crystal  symmetry  system  functional  remark  result  observed
zinc blende ZnSe  -  structure relaxed at the r²SCAN level  CAM-B3LYP  -  calculated least direct gap 4.89 eV  band gap 2.8 eV (bulk)
Ru₂USi₂  #139  -  PBEsol, harmonic, on the crystal relaxed again in that  without LO-TO splitting  highest zone-center phonon frequency 467 cm⁻¹  highest zone-centre phonon 434 cm⁻¹ (body-centred tetragonal, single crystal, 300 K, Raman scattering)
lithium iron phosphate  #62  -  rVV10  in its own antiferromagnetic order  net magnetic moment 0.00 μB per atom  saturation moment per atom 0.6286 μB (orthorhombic olivine, single crystal, in a saturating field, 5 K, pulsed-field magnetization)
ZrLa₂S₅  #62  structure relaxed at the r²SCAN level  r2SCANh  -  calculated least direct gap 1.96 eV  -
ordered In₀.₅Al₀.₅P  #122  -  hybrid DFT (HSE06)  -  lattice constant a 5.684 Å; lattice constant c 11.312 Å  -
orthorhombic FeLuO₃  -  -  hybrid DFT (HSE06)  -  spin moment of Fe 3.98 μB  FeLuO3 (P63cm): ordered moment 2.84 μB (for Fe, at 6 K, by neutron diffraction, on a bulk sol-gel sample)
fluorite CdF2  Fm-3m  -  rVV10  without LO-TO splitting  highest zone-center phonon frequency 300 cm⁻¹  highest zone-centre phonon 315 cm⁻¹ (300 K, Raman scattering)
orthorhombic silicon diselenide  -  geometry from r2SCAN plus rVV10 nonlocal correlation  PBE0  -  calculated band gap 3.34 eV  SiSe2 (phase not stated): band gap 2.4 eV
Nb₃CuO₈  #14  -  DFT (LDA)  -  lattice constant a 7.392 Å; lattice constant b 4.997 Å; lattice constant c 15.052 Å; cell angle β 107.58 degrees  a = 7.536 Å (powder X-ray diffraction, on the paper's own axes)
Hg3AsS4Br  P63mc  -  r2SCAN+rVV10, corrected for spin-orbit coupling  -  calculated band gap 1.71 eV  optical gap 2.43 eV (taken as an indirect gap, at room temperature, from a Tauc plot of absorption, on a single crystal)
Heusler Co2TiSn  Fm-3m  -  HSEsol  -  volume 13.6 Å³ per atom  volume 13.91 Å³/atom (diffraction)
Ru2Ge3  P-4c2  -  optB88-vdW  -  volume 15.7 Å³ per atom  volume 14.76 Å³/atom (diffraction)